First-principles data

compound, symmetry, case, experiment, theory, result
vacancy-ordered double perovskite cesium hexabromoplatinate, -, -, -, DFT (r2SCAN), mean atomic volume 35 Å³ per atom
antifluorite potassium telluride, -, at 1.5 GPa, -, DFT (LDA), calculated band gap 2.3 eV
cubic calcium fluoride, -, +1.5% biaxial strain in the (001) plane, unstrained CaF2 (Fm-3m): band gap = 12.0 eV (298 K), PBE0@PBE, calculated band gap 10.1 eV
rhombohedral YOF, R-3m, -, band gap = 7.2 eV (powder), HSE06@PBE, calculated minimum direct energy gap 6.843 eV